Computed values

r2SCAN-L predicts that AgAuNiSn (space group P3m1) has a V/N of 18 Å³/atom. PET-MAD-S 1.6 (machine-learned potential) gives Rb2TcF6 (space group No. 164) a V/N of 16 Å³/atom. Experiment gives it a volume of 16.21 Å³/atom (200 K, diffraction). rev-vdW-DF2 predicts that ZrSe3 (space group No. 63) ((010) biaxial strain, ε = -1%) has a V/N of 24 Å³/atom. In experiments on unstrained ZrSe3 (P21/m), the volume is 23.74 Å³/atom (diffraction). r²SCAN predicts that Mg4SSeTe2 (space group No. 12) has a V/N of 23 Å³/atom. EAM (force field) predicts that CoPt2Ni5 (space group I4/mmm) (+1.5% uniaxial strain along [001]) has a V/N of 12 Å³/atom. SevenNet-l3i5 (machine-learned potential) gives Y2Ni4In3 (space group No. 164) a V/N of 18 Å³/atom. GGA-PBEsol predicts that Sn5C3Ge2 (space group No. 156) has a V/N of 20 Å³/atom. r2SCAN+rVV10 predicts that C3S8 (space group P-1) (at 6 GPa) has a V/N of 16 Å³/atom. In experiments on C3S8 (P-1) at ambient pressure, the volume is 20.98 Å³/atom (diffraction). r²SCAN gives alpha-Mg2C3 (at a pressure of 3 GPa) a V/N of 12 Å³/atom. HSE gives Ta2MoMn (space group No. 225) a V/N of 15 Å³/atom. r2SCAN+D3(BJ) predicts that C8H24In2N2 (space group No. 14) (remark: doubtful: two programs disagree under rVV10) has a V/N of 10 Å³/atom. r²SCAN gives RaIrPtSe6 (space group P312) a V/N of 30 Å³/atom.